1. elpasolite cesium lithium lanthanum chloride [Fm-3m], under 1 GPa: PBE theoretical bandgap 4.80 eV
2. RbKRhF6 [F-43m], -0.75% uniaxial strain along [001]: PBE theoretical bandgap 0.00 eV
3. PtS [P42/mmc], +1.5% biaxial strain in the (001) plane, other dimensions held: WC+SOC theoretical bandgap 0.36 eV [lab value: unstrained PtS (tetragonal, B17, P42/mmc): optical gap 0.8 eV (polycrystal)]
4. trigonal NbW3TiN5 [P3m1], same cell size and shape as NbW3CrN5: PW91 theoretical bandgap 0.00 eV
5. Al4PN3 [P-43m]: HSE06 (remark: doubtful: the step to a band edge, which was taken from another method's bands, may not hold here) theoretical bandgap 0.53 eV
6. trigonal CaMg2Sb2 [P-3m1], same cell size and shape as CaMg2Bi2: r2SCAN+D4 theoretical bandgap 1.22 eV
7. InGa3Sb4 [R3m]: HSE03 theoretical bandgap 0.00 eV [lab value: Ga0.75In0.25Sb (alloy, F-43m): band gap 0.5 eV (polycrystal, 300 K, electrical and optical)]
8. GeSnS2Se2, free-standing 2D crystal, -1.2% in-plane biaxial strain: HSE06 theoretical bandgap 0.93 eV
9. monoclinic In2Al3BN6 [Cm]: PBE0 theoretical bandgap 3.47 eV
10. gallium monophosphide: GW (G0W0@PBEsol) theoretical bandgap 2.18 eV [lab value: band gap 2.24 eV (300 K)]
11. tetragonal Rb2Sn2O5 [P4/mmm], +2.4% strain along [100], no Poisson relaxation: LAK theoretical bandgap 0.00 eV
12. Ru4Ge3Si [R3]: HSE06@PBE (remark: doubtful: the k-points may have missed a band edge, or a crossing of bands) theoretical bandgap 0.36 eV
13. NiAs-type SnCu, uniaxially strained by +1% along [0001]: r2SCAN theoretical bandgap 0.00 eV
14. monoclinic As4N3F3 [C2/m]: PBEsol theoretical bandgap 0.35 eV
15. trigonal GaAlN2 [P3m1], uniaxially strained by +1% along [0001]: PBE0 theoretical bandgap 4.84 eV
16. HfSSe [P3m1], +1.5% biaxial strain in the (0001) plane: LDA theoretical bandgap 0.50 eV
17. 1:2 ordered perovskite barium magnesium niobium oxide, under 2.5 GPa: HSE06@PBE theoretical bandgap 4.71 eV
18. alpha-quartz GeO2 [P3221], -0.75% uniaxial strain along [1-100]: HSE06@PBE theoretical bandgap 5.29 eV [lab value: unstrained GeO2 (hexagonal, quartz type, P3121): band gap 6.6 eV]
19. hexagonal Ga2TeSe [P-6m2], under 4 GPa: GLLB-SC theoretical bandgap 0.61 eV [lab value: GaTe0.5Se0.5 (alloy, monoclinic, C2/m): band gap 1.8 eV (nanostructure, photoluminescence)]
20. monoclinic Ga8Te3Se3S2 [Cm], uniaxially strained by +3% along [010]: PBE+D3(BJ) theoretical bandgap 0.43 eV
21. Cs2AgSbBr6 [Fm-3m], on the lattice of Cs2AgSbI6: PBE0@PBE theoretical bandgap 2.69 eV [lab value: unstrained Cs2AgSbBr6 (double perovskite, Fm-3m): band gap 1.64 eV (indirect)]
22. tetragonal MgZnO2 [P4/mmm], -4.5% strain along [100], no Poisson relaxation: HSE06@PBE theoretical bandgap 3.81 eV [lab value: MgZnO2 (alloy, P63mc): band gap 4.5 eV (film)]
23. HfWO5 [Pmm2]: WC theoretical bandgap 0.19 eV
24. monoclinic VW2Si6 [C2/m]: PBEsol theoretical bandgap 0.00 eV